DFT results

crystal	space group	theory	remark	result	measured
Cd4Te2SeS	I-42m	HSE06 hybrid DFT	-	calculated minimum direct band gap 1.38 eV	-
NaZn2GaSe4	I-42m	HSE06 hybrid DFT	-	calculated minimum direct band gap 2.38 eV	-
Al4SiC4	Pnma	r2SCAN+rVV10	-	calculated minimum direct band gap 1.59 eV	Al4SiC4 (hexagonal wurtzite-type Al4SiC4, P63mc): smallest direct gap 3.2 eV (phase modulated spectroscopic ellipsometry)
Nd2O2Se	P-3m1	HSE06+D3	4f levels left out	calculated minimum direct band gap 3.70 eV; calculated SOC-corrected band gap 2.99 eV	-
dolomite-type BaSn(BO3)2	-	r2SCANh	-	calculated minimum direct band gap 5.85 eV; D_calc 4.84 g/cm³; decomposition energy ΔE_d (compound minus competing phases) -17 meV atom⁻¹	-
CsSn2(AsO4)3	R-3	HSE06 hybrid DFT	-	calculated minimum direct band gap 4.47 eV; D_calc 4.78 g/cm³; decomposition energy ΔE_d (compound minus competing phases) -14 meV atom⁻¹	-
BaCuScS3	Cmcm	HSE06 hybrid DFT	-	calculated minimum direct band gap 1.99 eV; calculated SOC-corrected band gap 1.76 eV	optical gap 2.06 eV (at an unstated temperature, by diffuse reflectance, on a powder), band gap 2.06 eV (powder, diffuse reflection spectroscopy)
Zr3GeO8	I-42m	HSE06 hybrid DFT	-	calculated minimum direct band gap 5.97 eV; D_calc 6.03 g/cm³; decomposition energy ΔE_d (compound minus competing phases) 6 meV atom⁻¹	-
double perovskite Ca2MnReO6	-	HSE06 hybrid DFT	-	calculated minimum direct band gap 1.45 eV	-
chalcopyrite CuGaTe2	I-42d	r2SCANh	-	calculated minimum direct band gap 1.33 eV; calculated SOC-corrected band gap 1.13 eV; D_calc 5.92 g/cm³; decomposition energy ΔE_d (compound minus competing phases) -60 meV atom⁻¹	band gap 1.23 eV (chalcopyrite), density 5.99 g/cm³ (chalcopyrite)
CuMg2AlSe4	I-42m	HSE06 hybrid DFT	-	calculated minimum direct band gap 2.72 eV	-
SrMn2As2	I4/mmm	HSE06 hybrid DFT	-	calculated minimum direct band gap 1.38 eV	-
AgGaSnS4	I-4	HSE06 hybrid DFT	-	calculated minimum direct band gap 1.94 eV	-
Ga2SiTe	I-42d	HSE06 hybrid DFT	-	calculated minimum direct band gap 1.59 eV; calculated SOC-corrected band gap 1.27 eV; D_calc 4.71 g/cm³; decomposition energy ΔE_d (compound minus competing phases) 28 meV atom⁻¹	-
Zn2GeSe4	I-42m	r2SCAN meta-GGA	-	calculated minimum direct band gap 1.96 eV	-
Mg3N2	Ia-3	HSE06+D3	-	calculated minimum direct band gap 3.00 eV; D_calc 2.86 g/cm³; decomposition energy ΔE_d (compound minus competing phases) -399 meV atom⁻¹	band gap 2.8 eV, density 2.71 g/cm³ (specific gravity)